crystal & space group & case & theory & remark & result & measured \\
\hline
Sr$_3$AlO$_4$F & I4/mcm, tetragonal & He interstitial & r²SCAN & - & ΔM$_{tot}$ of the cell on adding one He atom 0.00 μB & - \\
AuSc$_{15}$O$_{16}$(SeO$_3$)$_8$ & P1, triclinic & - & r²SCAN & - & bulk modulus B 92 GPa & - \\
(131) Cr$_3$B$_2$ surface & Cmmm, orthorhombic & - & r²SCAN & - & E$_{surf}$ 2.8 J/m^2 & - \\
Mo2SeS3 & P3m1 & (0001) surface & r2SCAN+rVV10 & - & E$_{surf}$ 0.2 J/m^2 & - \\
Y$_3$InSbAsTe$_2$ & R3m, rhombohedral & - & r²SCAN & - & mass per unit volume 5.73 g/cm³; E$_{compound}$ − E$_{competing}$ phases 47 meV/atom; cohesive energy per atom 4.46 eV per atom; Fermi-level density of states 0.09 per eV per atom & - \\
CuCr2As2S4 & P3m1 & - & r²SCAN & - & formation energy per atom -0.6 eV per atom & - \\
Zr4As2O13 & C2 & - & r²SCAN & - & mass per unit volume 4.09 g/cm³; cohesive energy per atom 6.15 eV per atom & - \\
AgCu$_2$NbTe$_4$ & P$\bar{4}$2m, tetragonal & - & r2SCAN+rVV10 & - & elastic shear modulus 19 GPa; Young's modulus of elasticity 48 GPa & - \\
(110) Cd$_{21}$PtSe$_{22}$ surface & P$\bar{1}$, triclinic & - & r²SCAN & perhaps lowered by a distortion & E$_{surf}$ 0.4 J/m^2 & - \\
ZrAl2 & Imma & - & r²SCAN & - & formation energy per atom -0.6 eV per atom & ZrAl2 (P63/mmc): formation enthalpy -147 kJ/mol (298.15 K, value recommended from a review of earlier thermodynamic measurements) \\
(111) Zn$_{15}$Sn$_8$GeSi$_8$As$_{32}$ surface & P$\bar{4}$, tetragonal & - & r²SCAN & - & E$_{surf}$ 0.7 J/m^2 & - \\
Sr3SnI2 & C2/m & - & r2SCAN+rVV10 & - & elastic shear modulus 13 GPa; Young's modulus of elasticity 31 GPa & - \\